Simulation summary

2H-MoTe2 in P63/mmc was studied in r²SCAN+rVV10, where its theoretical smallest direct gap equals 1.082 eV. In the lab, MoTe2 (P63/mmc) shows a smallest direct gap of 1.06 eV (roughly, as the A exciton's energy, at an unstated temperature, by spectroscopic ellipsometry, on exfoliated multilayer flakes). Within LDA, TlAuBr$_4$ in C2/m ((010) biaxial strain, ε = -2.25%) (remark: doubtful: differences from other cells or methods may come from unequal k-meshes, smearings or other settings; without LO-TO splitting) is found to have a highest zone-center phonon of 236 cm-1. Within PBEsol, Al$_4$In$_2$N$_3$As$_3$ in P3m1 is found to have an elastic constant C33 of 186.9 GPa, an elastic constant C44 of 30.47 GPa, a Poisson's ratio (Hill average) of 0.328, a longitudinal speed of sound in a polycrystal of 5.551 km/s, a transverse speed of sound in a polycrystal of 2.809 km/s and an elastic Debye temperature of 359.0 K. Within SevenNet-0+D3(BJ) (machine-learned potential), AgK$_4$RbSb$_2$ in R$\bar{3}$m is found to have a shear modulus (Hill average) of 7.41 GPa, a Young's modulus (Hill average) of 19.35 GPa, an elastic constant C11 of 28.78 GPa, an elastic constant C12 of 12.26 GPa, an elastic constant C13 of 9.03 GPa and an elastic constant C33 of 30.60 GPa. Ga2I3Br in C2 was studied in HSE06+D3(BJ), where its volume equals 37 Å³/atom. SrAg5 in F-43m (at 1.5 GPa) was studied in LDA (remark: without LO-TO splitting), where its highest zone-center phonon equals 271 cm-1. RuTa$_2$ in I4/mmm was studied in PET-OMAD-S (machine-learned potential) (remark: without LO-TO splitting), where its highest zone-center phonon equals 193 cm-1. Within r²SCAN, GaPO$_4$ in F$\bar{4}$3m (remark: without LO-TO splitting) is found to have a highest zone-center phonon of 1190 cm-1. Within N12, InGa2Sb3 in P63mc (remark: without LO-TO splitting) is found to have a highest zone-center phonon of 207 cm-1. Ta$_2$MgS$_6$ in C2/m was studied in B1WC, where its theoretical band gap equals 2.4 eV. Ti$_2$La$_2$O$_7$ in C2/m was studied in HSE06, where its formation energy equals -3.5 eV/atom. ordered Si$_{0.5}$Ge$_{0.5}$O$_2$ in Pnc2 was studied in PBEsol, where its formation energy equals -2.2 eV/atom.